First-principles data

As measured, Na2W2O7 (Cmce) has a volume of 14.36 Å³/atom (diffraction).
Q: What does r²SCAN give for Na2W2O7 (sodium ditungstate) (space group Cmc21, no. 36)?
A: The volume is 12.5 Å³ per atom.

Task: estimate the r²SCAN result for TiFePt2 (space group I4/mmm, no. 139).
Answer: total magnetic moment per atom 0.67 μB/atom

Q: What does r²SCAN give for the (010) face of YScO2(O2) (space group Cm, no. 8)?
A: The surface formation energy is 1.37 J m⁻².

Task: estimate the HSE result for FeB2 (iron diboride) (space group Pnma, no. 62).
Answer: calculated smallest direct gap 1.40 eV

Task: estimate the r2SCAN+rVV10 result for the (100) face of BeCdSn2P4 (space group I-4, no. 82).
Answer: surface formation energy 0.98 J m⁻²

Task: estimate the r²SCAN result for Zr3Co8Cu (space group R-3m, no. 166) (remark: the magnetic order is undecided).
Answer: total magnetic moment per atom 0.00 μB/atom

Task: estimate the r²SCAN result for LiCaSb (space group F-43m, no. 216).
Answer: formation energy -1.00 eV per atom

Task: estimate the a learned potential (on structures that it relaxed and DFT didn't) result for body-centered tetragonal lithium boron nitride (ion: Li, by: vacancy, directions: 1).
Answer: ML-potential V_Li hopping barrier E_mig for the easiest percolating pathway 0.35 eV

Q: What does r2SCAN+U give for NiC2O4 (nickel oxalate) (space group P21/c, no. 14)?
A: The energy of the lowest non-altermagnetic order relative to the lowest altermagnetic order is -10.0 meV per magnetic atom.

Task: estimate the r2SCAN+rVV10 result for the (310) face of Ga2AlAsS3 (space group Cm, no. 8).
Answer: surface formation energy 0.73 J m⁻²

Task: estimate the r²SCAN result for the (112) surface of Mn5SiB2 (space group I4/mcm).
Answer: surface formation energy 2.24 J m⁻²

Q: What does HSE give for Ba2HOI (space group P3m1, no. 156)?
A: The calculated E_gap is 4.50 eV.

Task: estimate the r²SCAN result for Rb2S2 (space group P-62m).
Answer: bulk modulus B 18 GPa

Q: What does r²SCAN give for NbV2P (space group Cmcm, no. 63)?
A: The density is 6.70 g/cc, the energy relative to the most stable decomposition products is -33 meV/atom, the E_coh is 5.56 eV per atom and the DOS(E_F) is 0.50 per eV per atom.

Q: What does r2SCAN+DMFT at 600 K with a fixed double counting, paramagnetic give for Fe3NiSi (space group R3m, no. 160) (double counting: fixed, bands: r2scan, kelvin: 600)?
A: The paramagnetic DMFT band gap is 0.0 eV, the largest persistent on-site moment along one axis in the paramagnetic DMFT solution is 2.30 μ_B and the maximum instantaneous local moment along a single axis (DMFT) is 2.60 μ_B.

Q: What does r²SCAN give for half-Heusler ScPtSb (space group F-43m, no. 216)?
A: The volume is 21.4 Å³ per atom.

Task: estimate the r²SCAN result for the (11-21) face of LaRhHg (space group P-62m, no. 189).
Answer: surface formation energy 0.87 J m⁻²

Task: estimate the r²SCAN result for La4Ni3Zn (space group Pmm2, no. 25).
Answer: shear modulus μ 8 GPa and elastic modulus 24 GPa

Task: estimate the r²SCAN result for MnFePd6 (space group P4/mmm, no. 123).
Answer: shear modulus μ 67 GPa and elastic modulus 177 GPa

Task: estimate the r²SCAN result for the (13-3) face of monoclinic Cu2SiS3 (remark: may be polar).
Answer: surface formation energy 0.50 J m⁻²

Q: What does r²SCAN give for LuFe4Al8 (space group I4/mmm, no. 139)?
A: The formation energy is -0.38 eV per atom.

Q: What does r²SCAN give for Nb3Te4 (space group P63/m, no. 176)?
A: The total magnetic moment per atom is 0.00 μB/atom.

Q: What does the RPA on a reaction (on r2SCAN's orbitals, with some energies from r2SCAN) give for MoNiP8 (space group P-31c, no. 163) (remark: from its rivals)?
A: The RPA average voltage vs. Li down to 0.05 V is 0.95 V.

Task: estimate the r²SCAN result for Ba2LaFe3O9 (space group P-3m1, no. 164).
Answer: density 6.63 g/cc, energy relative to the most stable decomposition products 23 meV/atom and E_coh 5.58 eV per atom

Task: estimate the r2SCAN+U result for alpha-manganese tetrafluoride.
Answer: bulk modulus B 28 GPa

Q: What does r²SCAN give for Sc3NiSi3 (space group C2/m, no. 12)?
A: The formation energy is -0.89 eV per atom.

Task: estimate the r²SCAN result for LiHfPd (space group P4/nmm, no. 129).
Answer: density 9.47 g/cc, energy relative to the most stable decomposition products -19 meV/atom, E_coh 4.50 eV per atom and DOS(E_F) 0.34 per eV per atom

Q: What does G0W0@HSE06 give for In4SnSe8 (space group R3m, no. 160)?
A: The minimum direct G0W0 band gap (HSE06 starting point) is 0.90 eV and the minimum direct gap minus fundamental gap (G0W0 on HSE06) is 0.12 eV.

Task: estimate the vdW-DF3-opt2 result for HfTaSe4 (space group C2/m).
Answer: total magnetic moment per atom 0.00 μB/atom

Q: What does r2SCAN+rVV10 give for BaCa2N2 (space group P-3m1, no. 164)?
A: The total magnetic moment per atom is 0.00 μB/atom.

Q: What does optB86b-vdW give for Ba2Tl (space group I4/mmm, no. 139)?
A: The total magnetic moment per atom is 0.00 μB/atom.

Q: What does r²SCAN give for Sc5ZrCu4 (space group P4mm, no. 99)?
A: The shear modulus μ is 42 GPa and the elastic modulus is 108 GPa.